Relaxed structures from a DFT study of interstitial Ag in WO3 (P21/c)

They can include metastable forms and reference structures, such as a clean host or a free molecule. Learned potentials proposed many of the starting structures, and made any amorphous part.

A periodic cell (AgO48W16, charge +1), relaxed in r2SCAN with forces of up to 0.30 eV/Å left:
65
Lattice="0 -10.3897 0 10.5708 0 0.0118 5.0934 -5.1948 7.7434" pbc="T T T"
O 9.242 -6.847 0.022
O 4.065 -6.603 0.036
O 3.954 -1.667 0.007
O 9.353 -1.429 0.069
O 5.004 -10.177 1.645
O 10.255 -4.96 1.644
W 6.519 -4.028 1.64
O 2.381 -10.596 1.661
W 1.199 -9.216 1.669
W 6.467 -9.034 1.708
O 7.655 -5.424 1.652
O 2.356 -5.33 1.721
W 1.126 -3.851 1.656
O 7.66 -10.546 1.75
O 10.253 -10.153 1.929
O 2.771 -7.983 1.928
O 4.969 -4.955 1.892
O 8.056 -2.825 1.949
O 5.408 -7.547 2.149
O 5.476 -2.365 2.145
W 3.936 -11.811 2.195
W 9.052 -11.721 2.179
O 8.066 -7.988 2.204
O 10.762 -7.542 2.158
W 9.228 -6.581 2.185
W 3.77 -6.466 2.182
O 2.762 -2.794 2.189
O 10.705 -2.339 2.158
O 6.4 -9.395 3.818
O 11.945 -9.267 3.805
O 11.698 -4.191 3.814
O 6.631 -4.087 3.786
O 8.954 -11.541 3.925
O 3.887 -11.354 3.89
O 3.663 -6.303 3.92
O 9.166 -6.152 3.887
O 4.869 -13.212 5.492
O 12.838 -12.771 5.515
W 6.378 -8.973 5.52
W 11.748 -9.002 5.53
O 10.162 -8.032 5.497
O 7.536 -7.586 5.506
W 6.41 -3.809 5.5
W 11.714 -3.789 5.517
O 10.142 -13.233 5.642
O 4.822 -8.027 5.594
O 7.536 -12.793 5.77
O 10.626 -10.613 5.805
O 12.815 -7.566 5.767
O 5.34 -5.431 5.819
W 9.09 -11.538 6.024
O 7.932 -10.159 6.002
O 13.221 -10.212 6.044
W 9.135 -6.479 6.031
O 10.621 -5.419 6.05
O 7.929 -5.049 6.016
O 13.226 -4.971 6.028
W 14.404 -11.613 6.062
O 5.338 -10.604 6.063
W 14.378 -6.376 6.078
Ag 8.955 -14.245 7.701
O 6.19 -14.135 7.667
O 11.7 -13.937 7.714
O 11.5 -8.931 7.654
O 6.366 -8.723 7.678

A periodic cell (AgO120W40, charge +3), relaxed in r2SCAN with forces of up to 0.15 eV/Å left:
161
Lattice="5.0934 -10.3897 7.7434 -10.3788 -5.1948 -7.7494 5.4774 -10.3897 -7.7316" pbc="T T T"
W -3.667 -14.367 -13.823
O -3.712 -14.594 -11.663
O -0.938 -16.496 -11.602
O -6.297 -11.41 -11.559
O -0.09 -18.482 -10.026
O -2.604 -17.968 -9.983
W -3.735 -14.206 -9.95
W 1.554 -14.193 -9.958
O -5.281 -13.214 -9.872
O 0.01 -13.221 -9.891
O -2.595 -12.804 -9.922
O -2.214 -20.582 -9.468
O -2.206 -15.407 -9.465
O -4.794 -10.607 -9.482
O -7.466 -10.183 -9.467
O -2.21 -10.198 -9.481
W -1.066 -21.994 -9.382
W -1.04 -16.793 -9.427
O -4.818 -15.805 -9.421
O 0.493 -15.825 -9.432
W -6.306 -11.599 -9.408
W -1.062 -11.606 -9.403
O 1.473 -19.15 -7.79
O -3.751 -13.994 -7.793
O 1.54 -13.98 -7.791
O -3.732 -8.831 -7.808
O -1.145 -22.37 -7.667
O -1.101 -17.213 -7.722
O -1.144 -11.982 -7.683
O 4.178 -12.019 -7.677
O -6.349 -11.898 -7.66
O -6.469 -6.801 -7.707
O 2.581 -20.985 -6.053
O -0.07 -15.351 -6.067
W -3.822 -14.38 -6.085
W 1.506 -14.372 -6.086
O 5.197 -10.177 -6.057
W 1.449 -9.23 -6.059
W -3.655 -9.066 -6.08
O -0.082 -20.546 -6.018
W 1.446 -19.598 -6.002
O -2.686 -15.792 -6.037
O 2.628 -15.781 -6.046
O 5.246 -15.358 -6.048
O -2.718 -10.594 -6.001
O 2.597 -10.614 -6.013
O -0.107 -10.172 -6.023
O -7.998 -5.433 -6.039
O -5.437 -9.991 -5.821
O -4.856 -7.454 -5.696
O 2.987 -23.61 -5.57
O 0.382 -23.157 -5.593
O -2.28 -18.36 -5.572
O 3 -18.375 -5.599
O 0.392 -17.948 -5.587
O -2.294 -13.204 -5.568
O 3.008 -13.198 -5.553
O 0.394 -12.778 -5.576
O 5.709 -12.757 -5.553
O -4.881 -12.74 -5.616
W -6.462 -11.847 -5.566
O -2.269 -7.976 -5.583
O 0.393 -7.561 -5.567
W -6.382 -6.423 -5.6
W -1.178 -22.199 -5.528
W 4.166 -16.984 -5.537
W -1.097 -16.91 -5.549
W -1.136 -11.812 -5.536
W 4.167 -11.792 -5.515
O 2.98 -8.008 -5.547
W -1.03 -6.461 -5.543
O -7.478 -8.055 -5.386
Ag -5.93 -9.017 -4.107
O 1.427 -19.756 -3.951
O -3.902 -14.575 -3.93
O 1.427 -14.641 -3.923
O 6.677 -14.62 -3.897
O 1.41 -9.376 -3.904
O -3.887 -4.209 -3.937
O 4.066 -21.803 -3.83
O -1.16 -16.555 -3.835
O 4.112 -16.605 -3.822
O -6.504 -11.431 -3.826
O -1.196 -11.43 -3.818
O 4.108 -11.389 -3.811
O -3.946 -9.379 -3.842
O -1.172 -6.162 -3.821
W 6.733 -19.475 -2.186
W 1.371 -19.372 -2.217
O -0.163 -18.398 -2.152
O -2.765 -17.964 -2.224
O 2.509 -17.978 -2.168
W 1.536 -14.313 -2.204
W -3.937 -14.183 -2.217
W 6.633 -14.174 -2.196
O -2.796 -12.769 -2.187
O 2.503 -12.793 -2.215
W 1.35 -8.978 -2.193
O -0.195 -8.002 -2.167
W 1.421 -3.807 -2.203
O -2.774 -2.407 -2.198
O 5.12 -18.45 -2.133
O 7.778 -18.004 -2.15
O -0.15 -13.278 -2.124
O -5.481 -13.22 -2.145
O 5.088 -13.222 -2.138
O -2.799 -7.558 -2.147
O 2.502 -7.584 -2.12
O -0.16 -2.837 -2.136
W -3.741 -9.059 -1.958
O -2.383 -10.19 -1.771
O 5.561 -21.019 -1.693
O 8.181 -20.616 -1.702
W 4.158 -16.916 -1.667
W -1.243 -16.767 -1.669
O -5.001 -15.809 -1.691
O 0.288 -15.802 -1.653
O 5.581 -15.813 -1.658
O -2.4 -15.375 -1.738
O 2.932 -15.418 -1.745
W -1.108 -11.795 -1.707
O -5.024 -10.618 -1.678
O 0.261 -10.616 -1.706
O 2.863 -10.2 -1.698
W -1.205 -6.361 -1.655
O 0.318 -5.395 -1.66
O -2.386 -4.988 -1.711
W 4.03 -11.585 -1.65
O -3.951 -13.99 -0.056
O 1.401 -13.969 -0.055
O 6.611 -19.216 -0.024
O 6.656 -13.951 -0.036
O -1.321 -12.012 0.026
O 1.301 -8.808 -0.043
O -1.291 -6.788 0.046
O 1.417 -3.554 -0.011
O 3.998 -17.2 0.058
O 3.956 -11.995 0.057
O -0.276 -15.293 1.644
O 2.41 -15.799 1.697
O 7.695 -15.776 1.722
O 5.027 -15.321 1.714
W 1.35 -14.338 1.656
W 6.649 -14.3 1.68
O 2.385 -10.615 1.713
O -0.315 -10.177 1.685
O 5 -10.153 1.695
W 1.221 -9.226 1.661
O 2.42 -5.42 1.729
W 1.302 -3.984 1.689
O 2.813 -13.191 2.185
O 0.202 -12.76 2.151
O 5.483 -12.752 2.167
W -1.34 -11.819 2.197
W 3.967 -11.749 2.208
O 2.819 -8.047 2.172
O 0.22 -7.583 2.167
O 6.514 -14.588 3.832
O 1.227 -9.421 3.824
O 3.909 -11.382 3.921
W 3.9 -11.663 6.085

A periodic cell (AgO48W16, charge +3), relaxed in r2SCAN with forces of up to 0.19 eV/Å left:
65
Lattice="0 -10.3897 0 10.5708 0 0.0118 5.0934 -5.1948 7.7434" pbc="T T T"
O 1.404 -8.736 0.014
O 3.729 -6.841 0.02
O 9.203 -6.776 0.038
O 3.945 -1.605 0.072
O 9.188 -1.641 0.108
Ag 1.67 -6.798 0.481
O 5.024 -5.008 1.602
O 2.39 -10.647 1.731
O 5.005 -10.173 1.667
O 10.284 -10.178 1.676
W 6.5 -9.165 1.672
O 2.42 -5.376 1.707
O 10.319 -4.945 1.681
W 6.512 -4.012 1.659
W 1.162 -3.82 1.69
O 7.671 -10.612 1.752
O 7.712 -5.414 1.753
W 1.232 -9.313 1.861
O 10.875 -7.465 1.954
O 5.537 -7.523 2.147
O 5.541 -2.393 2.141
O 10.765 -2.3 2.15
W 3.986 -11.83 2.196
W 9.083 -11.787 2.208
O 8.139 -8.041 2.196
W 9.158 -6.571 2.186
O 2.836 -2.84 2.214
W 3.982 -6.588 2.304
O 8.092 -2.866 2.291
O 2.874 -8.012 2.354
O 6.431 -9.386 3.815
O 11.676 -9.378 3.811
O 6.4 -4.283 3.801
O 11.746 -4.201 3.824
O 3.948 -11.396 3.894
O 9.198 -11.358 3.922
O 9.254 -6.265 3.905
O 4.001 -6.107 3.976
O 7.576 -12.826 5.463
O 12.884 -12.811 5.534
W 6.428 -8.979 5.523
O 7.592 -7.609 5.533
O 12.871 -7.584 5.515
W 6.446 -3.833 5.498
W 11.741 -3.818 5.539
O 4.912 -13.222 5.617
O 10.189 -13.206 5.628
W 11.762 -8.957 5.597
O 4.882 -7.998 5.614
O 10.199 -8.042 5.669
W 9.138 -11.589 5.985
O 7.937 -10.229 5.976
O 13.222 -10.222 5.956
O 7.937 -5.037 6.008
W 14.409 -11.616 6.063
O 5.362 -10.607 6.104
O 10.619 -10.616 6.124
W 9.125 -6.409 6.101
O 10.623 -5.404 6.075
O 13.229 -5.036 6.054
W 14.442 -6.385 6.154
O 5.359 -5.381 6.199
O 11.724 -13.988 7.714
O 6.431 -8.756 7.708
O 11.788 -8.807 7.696

A periodic cell (AgO120W40, charge +3), relaxed in r2SCAN:
161
Lattice="5.0934 -10.3897 7.7434 -10.3788 -5.1948 -7.7494 5.4774 -10.3897 -7.7316" pbc="T T T"
W -3.652 -14.387 -13.812
O -3.71 -14.613 -11.65
O -1.023 -16.571 -11.562
O -6.275 -11.385 -11.567
W -3.722 -14.166 -9.951
O -2.583 -12.778 -9.962
O -0.009 -18.394 -9.893
O -2.598 -17.99 -9.925
W 1.539 -14.164 -9.89
O -5.272 -13.207 -9.893
O 0.01 -13.199 -9.866
O -7.522 -10.21 -9.463
O -2.227 -10.192 -9.47
W -1.052 -21.988 -9.386
O -2.226 -20.597 -9.449
W -1.072 -16.785 -9.393
O -4.837 -15.803 -9.384
O 0.452 -15.786 -9.435
O -2.237 -15.391 -9.434
W -6.349 -11.595 -9.405
W -1.062 -11.567 -9.396
O -4.832 -10.591 -9.421
O 1.525 -19.164 -7.776
O -3.744 -13.957 -7.784
O 1.519 -13.958 -7.799
O -3.77 -8.774 -7.786
O -1.127 -22.39 -7.677
O -1.143 -17.185 -7.684
O -6.429 -11.999 -7.696
O -1.158 -11.985 -7.692
O 4.142 -12.007 -7.661
O -6.44 -6.805 -7.675
O -0.069 -20.562 -6.063
W 1.371 -19.485 -6.062
O -0.099 -15.341 -6.078
O 5.168 -15.347 -6.056
W -3.841 -14.343 -6.077
W 1.365 -14.302 -6.072
O -5.377 -10.17 -6.066
O -0.083 -10.168 -6.073
O 5.209 -10.177 -6.058
W 1.466 -9.212 -6.075
W -3.862 -9.149 -6.076
O -5.376 -4.975 -6.05
O 2.607 -20.95 -5.973
O -2.685 -15.774 -6.024
O 2.554 -15.762 -6.012
O -2.697 -10.577 -6.019
O 2.608 -10.607 -6.025
O -7.967 -5.405 -6.033
O 0.418 -23.153 -5.565
O 0.389 -17.92 -5.6
O -4.897 -12.765 -5.583
O 5.68 -12.763 -5.572
O 0.379 -12.735 -5.6
O -2.291 -8.004 -5.559
O -4.914 -7.56 -5.589
O 3.031 -23.591 -5.525
W -1.145 -22.204 -5.525
O -2.289 -18.391 -5.527
O 2.987 -18.378 -5.533
W -1.22 -16.952 -5.529
W 3.989 -16.882 -5.524
O -2.298 -13.178 -5.535
O 2.99 -13.198 -5.541
W -6.434 -11.765 -5.536
W 4.139 -11.812 -5.543
W -1.203 -11.73 -5.539
O -7.596 -8.038 -5.516
O 3.008 -8.019 -5.53
O 0.42 -7.582 -5.541
W -6.501 -6.627 -5.528
W -1.109 -6.632 -5.533
O 1.364 -19.764 -3.92
O -3.908 -14.607 -3.917
O 1.354 -14.609 -3.939
O 6.638 -14.595 -3.895
O -3.917 -9.39 -3.931
O 1.359 -9.422 -3.915
O -3.945 -4.153 -3.95
O 4.148 -21.792 -3.835
O -1.199 -16.555 -3.823
O 4.037 -16.535 -3.809
O -6.469 -11.376 -3.829
O 4.104 -11.389 -3.81
O -1.178 -11.347 -3.825
O -1.207 -6.184 -3.838
W 1.332 -19.375 -2.207
W 6.639 -19.372 -2.199
O -0.193 -18.38 -2.155
O 5.109 -18.379 -2.152
O -2.785 -17.989 -2.18
O 2.499 -17.99 -2.173
O 7.801 -17.989 -2.174
W -3.929 -14.185 -2.211
W 1.33 -14.216 -2.23
W 6.643 -14.202 -2.183
O -5.462 -13.201 -2.156
O -2.778 -12.785 -2.217
O 2.479 -12.809 -2.213
W -3.954 -8.984 -2.223
W 1.329 -8.981 -2.216
O -0.213 -8.012 -2.163
O -2.805 -7.588 -2.197
O 2.49 -7.601 -2.207
W 1.345 -3.804 -2.2
O -2.789 -2.399 -2.194
O -0.184 -13.197 -2.145
O 5.097 -13.197 -2.097
O -0.185 -2.803 -2.141
W 4.04 -11.576 -1.761
O 2.871 -10.191 -1.759
O 5.557 -20.977 -1.666
O 8.157 -20.596 -1.698
O 5.535 -15.789 -1.663
O -2.419 -15.391 -1.702
O 2.844 -15.399 -1.678
W -1.275 -11.581 -1.68
O -5.01 -10.598 -1.68
O -2.406 -10.179 -1.738
W -1.272 -6.398 -1.668
O 0.249 -5.402 -1.689
O -2.437 -4.994 -1.742
W -1.271 -16.792 -1.641
W 4.019 -16.789 -1.637
O -5.006 -15.784 -1.637
O 0.259 -15.786 -1.646
O 0.302 -10.623 -1.602
O 6.633 -19.166 -0.03
O -3.934 -13.963 -0.037
O 6.635 -13.993 -0.02
O 1.349 -13.908 0.002
O -1.388 -11.975 0.034
O 3.75 -11.991 0.025
O 1.329 -8.721 -0.039
O -1.365 -6.778 0.044
O 1.337 -3.606 -0.034
O 3.961 -17.198 0.075
Ag 1.634 -11.963 0.482
O 2.386 -15.813 1.706
O 7.706 -15.798 1.731
O 5.006 -15.373 1.69
W 6.548 -14.416 1.682
O 2.401 -10.554 1.693
O 5.022 -10.175 1.662
O -0.251 -10.12 1.662
W 1.156 -8.97 1.694
O 2.387 -5.421 1.734
W 1.234 -4.021 1.668
W 1.241 -14.475 1.846
O 0.274 -12.642 1.956
O 5.518 -12.741 2.157
W -1.465 -11.701 2.173
O 2.808 -8.008 2.206
O 0.172 -7.479 2.15
O 2.861 -13.19 2.283
W 4.011 -11.767 2.272
O 6.469 -14.584 3.828
O 1.193 -9.373 3.815
O 3.961 -11.329 3.961
W 3.861 -11.579 6.108

A periodic cell (AgO48W16, charge +3), relaxed in r2SCAN with forces of up to 0.16 eV/Å left:
65
Lattice="0 -10.3897 0 10.5708 0 0.0118 5.0934 -5.1948 7.7434" pbc="T T T"
O 9.14 -6.777 0.042
O 3.923 -1.557 0.041
O 9.108 -1.508 0.036
O 3.888 -6.763 0.093
O 10.277 -10.155 1.599
O 4.979 -10.116 1.623
W 6.401 -9.056 1.602
W 1.114 -9.03 1.672
O 2.384 -5.475 1.738
O 10.301 -4.961 1.673
O 4.947 -4.936 1.699
W 1.268 -4.07 1.717
W 6.374 -3.836 1.682
O 2.369 -10.571 1.797
O 7.647 -5.363 1.79
O 7.63 -10.569 1.914
O 10.856 -2.35 2.02
W 9.309 -1.494 1.968
O 5.517 -7.473 2.087
O 10.729 -7.521 2.077
O 8.141 -2.828 2.125
O 5.491 -2.286 2.095
W 3.751 -11.699 2.184
O 2.836 -8.009 2.235
O 8.04 -8.028 2.225
W 3.895 -6.577 2.235
W 9.012 -6.505 2.185
O 2.822 -2.855 2.197
O 9.402 -11.461 3.835
O 11.697 -9.341 3.833
O 11.706 -4.169 3.782
O 6.447 -4.133 3.827
O 3.91 -11.389 3.909
Ag 7.807 -10.359 3.873
O 6.207 -9.261 3.909
O 9.161 -6.209 3.911
O 3.902 -6.174 3.958
O 7.569 -12.702 5.513
O 12.772 -12.722 5.504
O 12.784 -7.484 5.546
W 11.714 -3.764 5.504
W 11.856 -9.031 5.558
O 10.114 -8.056 5.646
O 7.465 -7.51 5.617
W 6.595 -3.837 5.553
O 10.091 -13.257 5.653
O 4.88 -13.209 5.662
O 4.747 -7.994 5.73
O 7.977 -10.159 5.833
W 6.298 -8.845 5.773
O 13.239 -10.159 5.945
O 7.963 -4.977 5.947
W 14.339 -6.272 6.022
O 10.661 -5.406 6.039
O 13.225 -4.865 5.998
W 9.206 -11.676 6.139
W 14.495 -11.699 6.067
O 5.332 -10.575 6.141
O 10.627 -10.614 6.12
W 9.233 -6.504 6.058
O 5.308 -5.381 6.065
O 11.721 -13.974 7.647
O 6.47 -13.956 7.696
O 6.496 -8.826 7.708
O 11.684 -8.782 7.699

A periodic cell (AgO120W40, charge +3), relaxed in r2SCAN:
161
Lattice="5.0934 -10.3897 7.7434 -10.3788 -5.1948 -7.7494 5.4774 -10.3897 -7.7316" pbc="T T T"
W -3.653 -14.404 -13.711
O -3.743 -14.573 -11.674
O -6.282 -11.387 -11.57
O -0.967 -16.593 -11.546
O -2.637 -17.949 -9.953
O 0.004 -18.402 -9.855
W -3.77 -14.163 -9.945
W 1.645 -14.235 -9.939
O 0.022 -13.252 -9.866
O -5.299 -13.206 -9.878
O -2.61 -12.784 -9.931
W -1.058 -16.762 -9.509
O -2.208 -15.375 -9.513
O -7.51 -10.158 -9.477
O -2.177 -10.225 -9.501
W -1.127 -21.895 -9.391
O -2.252 -20.504 -9.449
O -4.819 -15.796 -9.428
O 0.458 -15.807 -9.404
W -0.957 -11.709 -9.404
W -6.363 -11.557 -9.409
O -4.814 -10.622 -9.422
O 0.47 -10.614 -9.4
O 1.58 -19.234 -7.787
O -3.73 -13.996 -7.818
O 1.571 -13.97 -7.779
O -3.702 -8.826 -7.786
O -1.198 -22.322 -7.689
O -1.215 -17.171 -7.722
O -6.485 -11.952 -7.702
O -1.134 -12.028 -7.688
O 4.097 -12.001 -7.691
O -6.46 -6.781 -7.67
O -0.055 -20.572 -6.053
W 1.509 -19.661 -6.086
O -0.077 -15.381 -6.122
O 5.198 -15.357 -6.072
W 1.453 -14.402 -6.079
W -3.99 -14.187 -6.1
O -5.374 -10.155 -6.066
O -0.08 -10.19 -6.05
O 5.209 -10.164 -6.066
W -3.824 -9.22 -6.079
W 1.399 -9.138 -6.074
O -5.369 -4.981 -6.061
O 2.635 -21.051 -6.028
O 2.609 -15.796 -6.024
O -2.678 -10.619 -6.011
O 2.589 -10.575 -6.026
O -7.98 -5.401 -5.975
W -1.069 -17.095 -5.805
O -2.716 -15.759 -5.83
O 0.46 -17.976 -5.704
O -4.934 -12.685 -5.703
O 0.379 -23.154 -5.621
O -2.248 -18.424 -5.622
O 0.376 -12.792 -5.579
O 5.646 -12.719 -5.605
W -6.609 -11.668 -5.552
O -7.579 -7.992 -5.557
O 2.98 -7.998 -5.553
O -4.889 -7.571 -5.612
O 0.379 -7.565 -5.584
O 3.02 -23.606 -5.524
W -1.176 -22.171 -5.539
O 3.015 -18.424 -5.543
W 4.131 -17.005 -5.524
O -2.326 -13.203 -5.524
O 2.977 -13.196 -5.502
W -1.152 -11.804 -5.517
W 4.022 -11.737 -5.532
O -2.299 -8.008 -5.537
W -6.418 -6.614 -5.544
W -1.192 -6.589 -5.534
O 1.402 -19.796 -3.924
O -0.972 -16.722 -3.903
Ag -2.548 -15.583 -3.872
O 1.355 -14.61 -3.914
O 6.631 -14.555 -3.922
O -3.904 -9.388 -3.918
O 1.389 -9.4 -3.912
O -3.88 -4.247 -3.911
O 4.13 -21.807 -3.805
O 4.089 -16.581 -3.82
O -4.123 -14.444 -3.842
O -6.498 -11.37 -3.821
O -1.188 -11.41 -3.808
O 4.071 -11.336 -3.828
O -1.199 -6.182 -3.828
W 1.514 -19.498 -2.193
W 6.63 -19.356 -2.204
O 5.076 -18.408 -2.154
O -2.769 -17.964 -2.223
O 2.485 -17.984 -2.202
O 7.746 -17.936 -2.184
W 1.348 -14.179 -2.208
W 6.591 -14.148 -2.215
O -0.222 -13.226 -2.159
O 5.04 -13.19 -2.174
O 2.465 -12.767 -2.197
W -3.919 -8.995 -2.206
W 1.382 -8.993 -2.205
O -0.188 -8.016 -2.156
O -2.79 -7.584 -2.186
O 2.49 -7.574 -2.202
W 1.342 -3.778 -2.223
O -0.185 -2.79 -2.16
O -2.786 -2.387 -2.237
O -2.847 -12.742 -2.124
O -0.161 -18.481 -2.04
O -5.556 -13.191 -2.041
O -2.38 -15.407 -1.914
W -4.026 -14.071 -1.94
O 8.152 -20.565 -1.704
W 4.027 -16.775 -1.662
O 0.27 -15.821 -1.651
O 5.545 -15.783 -1.686
O 2.858 -15.383 -1.713
W 4.031 -11.584 -1.65
O -5.04 -10.594 -1.693
O 0.292 -10.601 -1.668
O -2.397 -10.197 -1.725
O 2.877 -10.176 -1.701
W -1.209 -6.444 -1.665
O 0.271 -5.392 -1.689
O -2.399 -5.007 -1.712
W -1.106 -16.979 -1.644
O -5.018 -15.786 -1.623
W -1.218 -11.584 -1.649
O 6.582 -13.962 -0.052
O 1.324 -3.552 -0.051
O 6.596 -19.159 -0.04
O 3.944 -17.193 0.043
O -3.88 -13.995 -0.023
O 1.33 -13.978 -0.049
O 1.339 -8.778 -0.04
O -1.312 -6.814 0.044
O -1.299 -12.009 0.057
O 3.954 -11.993 0.053
O 2.406 -15.796 1.705
O 7.68 -15.774 1.729
O 4.991 -15.37 1.671
W 1.253 -14.388 1.654
W 6.502 -14.387 1.653
O 2.426 -10.588 1.717
O -0.261 -10.188 1.69
O 5.012 -10.15 1.656
W 1.257 -9.196 1.666
W 1.148 -3.872 1.664
O 2.368 -5.356 1.76
O 2.819 -13.206 2.201
O 0.244 -12.781 2.179
O 5.505 -12.746 2.163
W -1.307 -11.824 2.219
W 3.936 -11.793 2.213
O 2.798 -7.987 2.206
O 0.208 -7.563 2.158
O 6.471 -14.563 3.812
O 1.194 -9.39 3.824
O 3.928 -11.362 3.918
W 3.83 -11.569 6.084

A periodic cell (AgO120W40, charge +2, atomic moments summing to 0.9 μB), relaxed in r2SCAN with forces of up to 0.18 eV/Å left:
161
Lattice="5.0934 -10.3897 7.7434 -10.3788 -5.1948 -7.7494 5.4774 -10.3897 -7.7316" pbc="T T T"
W -3.688 -14.366 -13.803
O -3.738 -14.566 -11.677
O -1.05 -16.561 -11.565
O -6.313 -11.356 -11.566
W -3.777 -14.172 -9.96
O -0.037 -18.384 -9.904
O -2.64 -17.962 -9.928
W 1.568 -14.233 -9.948
O -5.316 -13.194 -9.896
O -0.027 -13.227 -9.893
O -2.635 -12.763 -9.927
O -2.268 -20.562 -9.45
O -2.253 -15.367 -9.469
O -7.535 -10.162 -9.474
O -2.218 -10.203 -9.461
W -1.097 -21.929 -9.389
W -1.101 -16.772 -9.405
O -4.847 -15.782 -9.44
O 0.432 -15.793 -9.426
W -1.025 -11.693 -9.406
W -6.372 -11.566 -9.416
O -4.843 -10.597 -9.421
O 0.431 -10.605 -9.41
O 1.485 -19.147 -7.794
O -3.776 -13.966 -7.8
O 1.48 -13.961 -7.781
O -3.771 -8.76 -7.795
O -1.167 -22.351 -7.686
O -1.18 -17.156 -7.69
O -6.476 -11.963 -7.705
O -1.158 -12.018 -7.69
O 4.091 -11.998 -7.671
O -6.442 -6.802 -7.714
W 1.425 -19.562 -6.089
O 5.154 -15.341 -6.053
W 1.408 -14.366 -6.073
W -3.857 -14.337 -6.089
O -0.115 -10.156 -6.059
O -5.404 -10.122 -6.065
O 5.166 -10.147 -6.054
W 1.414 -9.159 -6.078
W -3.836 -9.141 -6.083
O -8.014 -5.368 -6.052
O -5.423 -4.962 -6.074
O 2.585 -20.952 -6.047
O -0.107 -20.542 -6.048
O 2.565 -15.759 -6.03
O -2.721 -15.736 -5.986
O -0.125 -15.349 -6.045
O -2.715 -10.564 -6.044
O 2.567 -10.558 -6.029
O 2.945 -23.551 -5.564
O 0.351 -23.136 -5.588
O -2.344 -18.353 -5.579
O 2.946 -18.355 -5.553
O 0.349 -17.952 -5.574
O 0.331 -12.753 -5.565
O -4.952 -12.718 -5.61
O 5.617 -12.738 -5.572
W -6.467 -11.679 -5.57
O -7.639 -7.97 -5.576
O -2.341 -7.96 -5.561
O 2.941 -7.96 -5.553
O 0.34 -7.554 -5.583
O -4.945 -7.548 -5.59
W -1.187 -22.15 -5.534
W -1.176 -16.967 -5.537
W 4.093 -16.957 -5.522
O 2.929 -13.158 -5.533
O -2.359 -13.149 -5.514
W -1.187 -11.753 -5.517
W 4.075 -11.764 -5.521
W -6.482 -6.58 -5.54
W -1.181 -6.549 -5.54
O 1.399 -19.807 -3.916
O -4.042 -14.554 -3.861
O 1.35 -14.572 -3.911
O 6.632 -14.568 -3.92
O -3.918 -9.383 -3.924
O 1.364 -9.382 -3.923
O -3.915 -4.21 -3.931
O 4.061 -21.763 -3.816
O -1.212 -16.592 -3.816
O 4.047 -16.552 -3.813
O -6.5 -11.333 -3.836
O -1.223 -11.34 -3.81
O 4.044 -11.345 -3.812
O -1.233 -6.155 -3.83
W 1.47 -19.471 -2.199
W 6.574 -19.376 -2.18
O 5.063 -18.385 -2.152
O 2.465 -17.968 -2.202
O 7.78 -17.99 -2.209
O -2.831 -17.948 -2.188
W 1.305 -14.15 -2.205
W 6.588 -14.159 -2.213
O -0.237 -13.182 -2.169
O 5.046 -13.183 -2.169
O -2.811 -12.752 -2.187
O 2.451 -12.755 -2.182
W -3.968 -8.963 -2.217
W 1.34 -8.967 -2.217
O -0.224 -8.003 -2.173
O -2.823 -7.565 -2.197
O 2.465 -7.56 -2.202
W 1.326 -3.784 -2.212
O -0.238 -2.811 -2.168
O -2.831 -2.398 -2.199
O -0.194 -18.45 -2.134
W -3.768 -14.26 -2.086
O -5.515 -13.202 -2.128
O -2.402 -15.383 -1.784
O 8.133 -20.588 -1.743
W -1.153 -16.952 -1.698
W 3.987 -16.745 -1.661
O -5.058 -15.801 -1.665
O 0.236 -15.796 -1.691
O 5.518 -15.775 -1.685
O 2.826 -15.362 -1.699
W 4.003 -11.566 -1.675
W -1.263 -11.539 -1.658
O -5.038 -10.584 -1.679
O 0.269 -10.578 -1.674
O -2.435 -10.161 -1.703
O 2.852 -10.161 -1.709
W -1.257 -6.413 -1.668
O 0.244 -5.395 -1.697
O -2.435 -4.991 -1.712
O 6.589 -19.153 -0.051
O -3.979 -13.954 -0.07
O 1.27 -13.957 -0.058
O 6.57 -13.959 -0.055
O 1.3 -8.739 -0.055
O 1.272 -3.56 -0.057
O 3.919 -17.166 0.044
O -1.34 -11.972 0.043
O 3.929 -11.962 0.046
O -1.348 -6.791 0.041
W 1.196 -14.376 1.648
O 2.365 -15.761 1.694
O 7.668 -15.753 1.71
O 4.976 -15.342 1.687
W 6.517 -14.359 1.654
O 2.382 -10.546 1.704
O -0.295 -10.151 1.681
O 4.977 -10.124 1.71
W 1.215 -9.145 1.65
O 2.36 -5.363 1.697
W 1.196 -3.955 1.653
O 5.44 -12.741 2.138
O 2.758 -13.181 2.163
O 0.159 -12.756 2.165
W -1.376 -11.768 2.203
W 3.892 -11.793 2.152
O 2.772 -7.964 2.224
O 0.157 -7.545 2.164
O 6.453 -14.554 3.819
O 1.166 -9.389 3.832
O 3.857 -11.353 3.885
Ag 3.992 -9.022 4.02
W 3.819 -11.619 6.098
